{"formula": "hcp Ru", "sg": "P63/mmc", "case": "-1.5% uniaxial strain along [0001]", "xc": "N12", "cell volume per atom [Å³ per atom]": 13, "observed": "unstrained Ru (P63/mmc): volume = 13.55 Å³/atom (diffraction)"}
{"formula": "CdAu2Zn", "sg": "P4/mmm", "xc": "AM05", "E_f [eV/atom]": -0.2}
{"formula": "KRb2Nb3O9", "sg": "P3m1", "xc": "PBEsol", "optical anisotropy Δn (n_e − n_o)": -0.112}
{"formula": "Ni2In", "sg": "Fd-3m", "xc": "r2SCAN", "remark": "without LO-TO splitting", "ω_max(Γ) [cm^-1]": 329}